With HSE, we obtain for tungsten sulfoselenide in P$\bar{3}$m1, No. 164 a theoretical least direct gap of 1.22 eV, a theoretical band gap with spin-orbit coupling of 0.96 eV and a theoretical least direct gap with spin-orbit coupling of 0.96 eV. When WSeS (P3m1) is measured, the optical gap is 1.84 eV (film, 1 layer, photoluminescence band centre). When WSeS (alloy, P63/mmc) is measured, the optical gap is 1.77 eV (1 layer, micro-photoluminescence peak).
Calculations on FrGa$_{9}$K$_{2}$ in I$\bar{4}$m2, No. 119 with HSE yield a theoretical least direct gap of 0.59 eV, a theoretical band gap with spin-orbit coupling of 0.36 eV and a theoretical least direct gap with spin-orbit coupling of 0.58 eV.